CoAg2Al3 (space group P3m1), spins ferromagnetic by DFT-PBEsol => lattice parameter a 2.842 Å, unit-cell edge length c 12.88 Å, theoretical density 6.554 g/cm^3, ⟨dNN⟩ 2.633 Å
trigonal tungsten molybdenum oxide W2MoO9 (space group #164), -1.2% (11-20) biaxial strain by DFT-PBEsol => lattice parameter a 5.342 Å, unit-cell edge length c 6.505 Å, theoretical density 6.209 g/cm^3, ⟨dNN⟩ 1.878 Å, shortest center-to-vertex distance in the O coordination polyhedron 1.844 Å, maximum first-shell bond length around oxygen 1.914 Å
Li2NbBiO6 (space group R-3), +0.8% biaxial strain in the (0001) plane by DFT-PBEsol => lattice parameter a 5.252 Å, unit-cell edge length c 14.21 Å, theoretical density 6.042 g/cm^3, ⟨dNN⟩ 1.984 Å, shortest center-to-vertex distance in the Li coordination polyhedron 1.968 Å, maximum first-shell bond length around lithium 1.968 Å
Zn4InGaO7 (space group P63/mmc), +2.4% biaxial strain in the (0001) plane by DFT-PBE => lattice parameter a 3.405 Å, unit-cell edge length c 32.62 Å, theoretical density 5.660 g/cm^3, ⟨dNN⟩ 2.000 Å, shortest center-to-vertex distance in the O coordination polyhedron 1.966 Å, maximum first-shell bond length around oxygen 2.235 Å; vs expt.: unstrained Zn4InGaO7 (P63/mmc): a = 3.285, c = 32.906 Å (single crystal, single-crystal XRD)
tetragonal intermetallic MgLuIn3Ga3 (space group #115) by DFT-PBEsol => lattice parameter a 4.413 Å, unit-cell edge length c 8.500 Å, theoretical density 7.553 g/cm^3, ⟨dNN⟩ 3.021 Å
HfZr2Se5Te, free-standing 2D crystal by DFT-PBEsol => lattice parameter a 3.735 Å, lattice parameter b 19.52 Å, ⟨dNN⟩ 2.677 Å, thickness between the outermost atoms 3.472 Å
tetragonal ordered Ta0.5Nb0.5C (space group #123) by DFT-PBEsol => lattice parameter a 3.145 Å, unit-cell edge length c 4.441 Å, theoretical density 11.26 g/cm^3, ⟨dNN⟩ 2.221 Å
rhombohedral cobalt nickel silicide CoNiSi4 (space group #166) by DFT-PBEsol => lattice parameter a 3.770 Å, unit-cell edge length c 37.05 Å, theoretical density 5.025 g/cm^3, ⟨dNN⟩ 2.280 Å, shortest center-to-vertex distance in the Ni coordination polyhedron 2.299 Å, maximum first-shell bond length around nickel 2.391 Å
trigonal zirconium tantalum niobium nitride ZrTaNb4N6 (space group #156), -1.5% (0001) biaxial strain by DFT-PBEsol => lattice parameter a 2.936 Å, unit-cell edge length c 16.68 Å, theoretical density 9.704 g/cm^3, ⟨dNN⟩ 2.178 Å, shortest center-to-vertex distance in the Nb coordination polyhedron 2.151 Å, maximum first-shell bond length around niobium 2.203 Å
Cr2Si (space group P-3m1) by DFT-PBE (remark: doubtful) => lattice parameter a 4.081 Å, unit-cell edge length c 4.957 Å, theoretical density 6.135 g/cm^3, ⟨dNN⟩ 2.449 Å, shortest center-to-vertex distance in the Cr coordination polyhedron 2.434 Å, maximum first-shell bond length around chromium 2.938 Å
monoclinic intermetallic MnFe2 (space group #12) by DFT-PBEsol => lattice parameter a 7.751 Å, lattice parameter b 3.457 Å, unit-cell edge length c 2.462 Å, theoretical density 8.787 g/cm^3, ⟨dNN⟩ 2.428 Å, cell angle beta (conventional cell) 107.3 degrees
CaSnSe2 (space group R-3m) by DFT-PBE => lattice parameter a 4.262 Å, unit-cell edge length c 21.10 Å, theoretical density 4.753 g/cm^3, ⟨dNN⟩ 3.009 Å, shortest center-to-vertex distance in the Ca coordination polyhedron 2.992 Å, maximum first-shell bond length around calcium 2.992 Å
MnP-type palladium monosilicide, +0.8% (010) biaxial strain by DFT-PBEsol => lattice parameter a 5.596 Å, lattice parameter b 3.415 Å, unit-cell edge length c 6.133 Å, theoretical density 7.622 g/cm^3, ⟨dNN⟩ 2.439 Å, shortest center-to-vertex distance in the Pd coordination polyhedron 2.439 Å; vs expt.: PdSi (Pnma): a = 5.599, b = 3.381, c = 6.133 Å (diffraction, on the paper's own axes); unstrained PdSi (MnP type, Pnma): density 7.62 g/cm³ (X-ray density)
B1 strontium monotelluride by DFT-PBEsol => lattice parameter a 6.614 Å, theoretical density 4.940 g/cm^3, ⟨dNN⟩ 3.307 Å, shortest center-to-vertex distance in the Sr coordination polyhedron 3.307 Å, maximum first-shell bond length around strontium 3.307 Å; vs expt.: a = 6.66 Å (NaCl type, 298 K), density 4.83 g/cm³ (rock-salt)
orthorhombic ordered W0.25Mo0.75Te2 (space group #25), +1% (010) biaxial strain by rev-vdW-DF2 => lattice parameter a 3.581 Å, lattice parameter b 14.09 Å, unit-cell edge length c 6.203 Å, theoretical density 7.921 g/cm^3, ⟨dNN⟩ 2.741 Å, shortest center-to-vertex distance in the Te coordination polyhedron 2.740 Å
tetragonal ordered AlP0.5As0.5 (space group #115) by DFT-PBE => lattice parameter a 3.972 Å, unit-cell edge length c 5.616 Å, theoretical density 2.996 g/cm^3, ⟨dNN⟩ 2.418 Å, shortest center-to-vertex distance in the P coordination polyhedron 2.403 Å, maximum first-shell bond length around phosphorus 2.403 Å
tetragonal barium tin titanium oxide Ba2SnTiO6 (space group #123), P4/mmm before relaxation by DFT-PBE => lattice parameter a 4.102 Å, unit-cell edge length c 8.163 Å, theoretical density 6.495 g/cm^3, ⟨dNN⟩ 2.183 Å, shortest Sn–X distance (X any atom) 2.051 Å
hexagonal intermetallic TbCoCd4 (space group #189) by DFT-PBE => lattice parameter a 10.01 Å, unit-cell edge length c 4.371 Å
Sr4Co6SO16 (space group Fmm2) by PBE+U => lattice parameter a 13.46 Å, lattice parameter b 13.47 Å, unit-cell edge length c 9.588 Å
Ta3WN4 (space group Imm2), -2% biaxial strain in the (010) plane by DFT-r2SCAN => lattice parameter a 2.872 Å, lattice parameter b 11.62 Å, unit-cell edge length c 4.957 Å, theoretical density 15.71 g/cm^3, ⟨dNN⟩ 2.194 Å, shortest center-to-vertex distance in the Ta coordination polyhedron 2.189 Å
hexagonal intermetallic BaTl2 (space group #194) by DFT-PBEsol => lattice parameter a 5.245 Å, unit-cell edge length c 8.300 Å, theoretical density 9.170 g/cm^3, ⟨dNN⟩ 3.238 Å, shortest center-to-vertex distance in the Ba coordination polyhedron 3.473 Å, maximum first-shell bond length around barium 4.150 Å
MgSiO3 (space group Pbcn), +1.2% biaxial strain in the (001) plane by DFT (LDA) => lattice parameter a 9.319 Å, lattice parameter b 8.724 Å, unit-cell edge length c 5.243 Å, theoretical density 3.129 g/cm^3, ⟨dNN⟩ 1.698 Å, shortest center-to-vertex distance in the Si coordination polyhedron 1.598 Å; vs expt.: MgSiO3 (Pbcn): a = 9.257, b = 8.739, c = 5.319 Å (298 K, diffraction, on the paper's own axes); unstrained MgSiO3 (protoenstatite, Pbcn): density 3.1 g/cm³ (theoretical density)
monoclinic ordered W0.5Mo0.5O3 (space group #11), -1.5% (001) biaxial strain by rev-vdW-DF2 => lattice parameter a 3.783 Å, lattice parameter b 3.682 Å, unit-cell edge length c 14.57 Å, theoretical density 6.151 g/cm^3, ⟨dNN⟩ 1.785 Å, shortest center-to-vertex distance in the O coordination polyhedron 1.682 Å
hexagonal ordered Hf0.5Zr0.5 (space group #187), -1.5% (0001) biaxial strain by DFT-PBEsol => lattice parameter a 3.122 Å, unit-cell edge length c 5.128 Å, theoretical density 10.35 g/cm^3, ⟨dNN⟩ 3.122 Å, shortest center-to-vertex distance in the Zr coordination polyhedron 3.122 Å, maximum first-shell bond length around zirconium 3.134 Å
monoclinic Cd2ZnSSe2 (space group #8) by DFT-r2SCAN => lattice parameter a 15.33 Å, lattice parameter b 4.148 Å, unit-cell edge length c 10.01 Å, theoretical density 5.197 g/cm^3, ⟨dNN⟩ 2.502 Å, cell angle beta (conventional cell) 105.5 degrees
Y2Ni2BiSb (space group R3m) by DFT-PBEsol => lattice parameter a 4.475 Å, unit-cell edge length c 21.94 Å, theoretical density 8.196 g/cm^3, ⟨dNN⟩ 2.705 Å
tetragonal ordered Zn2Ge0.5Si0.5O4 (space group #82) by DFT-PBEsol => lattice parameter a 7.085 Å, unit-cell edge length c 6.541 Å, theoretical density 4.958 g/cm^3, ⟨dNN⟩ 1.778 Å
tetragonal indium gallium phosphide InGa2P3 (space group #119) by DFT-PBEsol => lattice parameter a 3.937 Å, unit-cell edge length c 16.84 Å, theoretical density 4.417 g/cm^3, ⟨dNN⟩ 2.394 Å
Na2In2GeS6 (space group Cc), +1.5% uniaxial strain along [100] by DFT-PBE => lattice parameter a 12.45 Å, lattice parameter b 7.971 Å, unit-cell edge length c 12.52 Å, theoretical density 3.053 g/cm^3, ⟨dNN⟩ 2.431 Å, shortest center-to-vertex distance in the Na coordination polyhedron 2.793 Å; vs expt.: Na2In2GeS6 (Cc): a = 12.165, b = 7.821, c = 12.236 Å (single crystal, 293 K, single-crystal X-ray diffraction, on the paper's own axes); unstrained Na2In2GeS6 (monoclinic, Cc): density 3.256 g/cm³ (from X-ray cell)
monoclinic ordered Rb0.5K0.5MnF4 (space group #12) by PBE+U => lattice parameter a 11.13 Å, lattice parameter b 11.13 Å, unit-cell edge length c 5.998 Å, cell angle beta (conventional cell) 90.10 degrees
trigonal ordered W0.5Mo0.5S0.5Se1.5 (space group #156), +3% (0001) biaxial strain by PBE+D3(BJ) => lattice parameter a 3.344 Å, unit-cell edge length c 24.93 Å, theoretical density 7.552 g/cm^3, ⟨dNN⟩ 2.511 Å, shortest center-to-vertex distance in the Mo coordination polyhedron 2.438 Å, maximum first-shell bond length around molybdenum 2.550 Å
trigonal Ga2AlBN4 (space group #156) by rev-vdW-DF2 => lattice parameter a 2.960 Å, unit-cell edge length c 9.758 Å, theoretical density 5.232 g/cm^3, ⟨dNN⟩ 1.780 Å